| formula | space group | case | functional | remark | theoretical E_gap [eV] | measured |
|---|---|---|---|---|---|---|
| monoclinic VTaO4(010) surface | P21/c | 7.0-Å-thick slab | DFT (LDA) | - | 0.00 | - |
| CaBi | - | film, in (10-10) orientation,, about 13 Å thick, with barium in place of the outermost calcium | hybrid DFT (HSE06) | - | 0.00 | - |
| rhombohedral chromium aluminum carbide(11-20) surface | R3m | 4.2-Å-thick slab | DFT (PBEsol) | - | 0.00 | bulk Cr2AlC (MAX phase): band gap = 0 eV (metallic, no gap) |
| tetragonal chromium monoboride(100) surface | I41/amd | 4.3-Å-thick slab | DFT (PBEsol) | - | 0.00 | bulk CrB (orthorhombic, Bf type, Cmcm): band gap = 0 eV (metallic, no gap) |
| tetragonal SmRuGe | P4/nmm | - | hybrid DFT (HSE06) | - | 0.00 | - |
| ReGaSi | P4/nmm | (110) surface, 9.0 Å film | DFT (r2SCAN) | - | 0.00 | - |
| monoclinic Mg4SnTe2Se3 | Cm | - | PBEsol0 | - | 2.98 | - |
| rhombohedral BaCuZn2 | R-3m | - | hybrid DFT (HSE06) | - | 0.00 | - |
| orthorhombic Mg2Mn2TeSe3 | Fmm2 | - | WC | not the ground state | 0.70 | - |
| monoclinic CsPdTe(010) surface | C2/m | 4.6-Å-thick slab | hybrid DFT (HSE06) | - | 1.06 | - |
| monoclinic scandium vanadate | P2/c | - | hybrid DFT (HSE06) | - | 3.51 | ScVO4 (I41/amd): optical gap = 3.49 eV (77 K, lowest band of the luminescence excitation spectrum) |
| Sc2PdCu2 | I4/mmm | - | r2SCAN+SOC | - | 0.00 | - |
| Ta10Ge7 | P-31m | (11-20) surface, 7.7 Å film | hybrid DFT (HSE06) | - | 0.00 | - |
| Fr4RbBr5 | Immm | - | sX-LDA | - | 4.44 | - |
| LaPdGaAl2 | - | (100) film, about 9 Å thick ({100} on the underlying tetragonal axes), with Tl for the outermost Al | DFT (PBEsol) | - | 0.00 | - |
| Li3AgPb4Te4F4 | I-42m | - | HSE12 | - | 1.91 | - |
| HfZr5GaBi2 | Amm2 | - | HSE12s | - | 0.00 | - |
| tetragonal BaCaSb(101) surface | P4/nmm | 12.9-Å-thick slab | HSE12s | - | 0.00 | - |
| Ba2CaNi3Sn3Ge6 | Fmm2 | - | DFT (r2SCAN) | - | 0.00 | - |
| CoPSe | P213 | - | HSEsol | - | 1.60 | - |
| Ca3NiAl3Si2 | P-62m | (10-10) surface, 17.7 Å film | BLYP | - | 0.00 | - |
| WMn2Ga | P4/mmm | - | PBEsol+DMFT | - | 0.00 | - |
| monoclinic silver gallium telluride(010) surface | P21/c | 12.2-Å-thick slab | hybrid DFT (HSE06) | - | 1.89 | bulk AgGaTe2 (chalcopyrite, I-42d): band gap = 1.32 eV (direct) |
| orthorhombic Sc2ZrO | Cmmm | - | r2SCAN+D3(BJ)-ATM | - | 0.00 | - |